| Formula | Symmetry | Case | Method | Calculated smallest valence-to-conduction band gap at the same k-point [eV] | expt. |
|---|---|---|---|---|---|
| CdZnW2O8 | P2 | - | PBE0 | 5.067 | - |
| 2H-CuGaO2 | - | +1% biaxial strain in (11-20), no Poisson relaxation | DFT (LDA) | 1.727 | unstrained CuGaO2 (Pna21): band gap 1.47 eV (powder, diffuse reflectance absorption edge) |
| MgZnO2 | C2/m | - | HSE06@PBE | 4.027 | MgZnO2 (alloy, P63mc): band gap 4.5 eV (film) |
| InGaS2 | P-6m2 | under uniaxial strain of -3.6% in the [0001] direction | PBE+D3(BJ) | 0.756 | - |